Simulation summary

With DFT-LDA, we obtain for SrPdCl6 [R-3m] (remark: doubtful: it includes the strain energy of another functional's geometry) a formation energy of -1.3 eV/atom.
Calculations on ordered In0.25Ga0.5Al0.25Sb [I-42m, no. 121] with r2SCAN meta-GGA yield a formation energy of -0.2 eV/atom.
With GGA-PBEsol, we obtain for the hafnium germanide HfGe [Pnma, no. 62] a formation energy of -0.7 eV/atom.
With r2SCAN meta-GGA, we obtain for the cesium lithium mercury selenide CsLiHgSe2 [I-4m2, no. 119] a formation energy of -1.1 eV/atom.
Calculations on CaCu2Au3 intermetallic [P6/mmm, no. 191] with HSE06 hybrid DFT (remark: doubtful: it includes the strain energy of another functional's geometry) yield a formation energy of -0.3 eV/atom.
Calculations on In2B3P3As2 [R3m, no. 160] with GGA-PBEsol yield a formation energy of 0.0 eV/atom.
Calculations on Ba2La4S5O3 [Cm, no. 8] with r2SCAN meta-GGA yield a formation energy of -2.8 eV/atom.
With DFT-LDA, we obtain for GaAl2As2Sb [P3m1, no. 156] a formation energy of -0.3 eV/atom.
With r2SCAN meta-GGA, we obtain for the manganese platinum germanide Mn2PtGe [P4/mmm, no. 123] a formation energy of -0.4 eV/atom.
With r2SCAN+D3(BJ), we obtain for Ca5OSe4 [I-4m2, no. 119] a formation energy of -2.2 eV/atom.
In the lab, SrPbO3 (Pnma) shows a formation enthalpy of -949.4 kJ/mol (powder, 298.15 K, isoperibol solution calorimetry in 6M HCl). Calculations on the strontium lead oxide SrPbO3 [I4/mcm, no. 140] with DFT-LDA yield a formation energy of -2.1 eV/atom.
With HSE06 hybrid DFT, we obtain for the lanthanum silver molybdenum oxide LaAgMo2O8 [I-4, no. 82] a formation energy of -2.2 eV/atom.
Calculations on In6P4SbAs [Cm, no. 8] with r2SCAN meta-GGA yield a formation energy of -0.3 eV/atom.
With GGA-PBEsol, we obtain for YHf2 [R-3m] a formation energy of 0.1 eV/atom.
With TM, we obtain for Au5Cu [P-62m] (remark: doubtful: it includes the strain energy of another functional's geometry) a formation energy of 0.0 eV/atom.
Calculations on ordered Mg0.5Hg0.5S0.75Se0.25 [P3m1, no. 156] with PBEsol+D3 yield a formation energy of -0.8 eV/atom.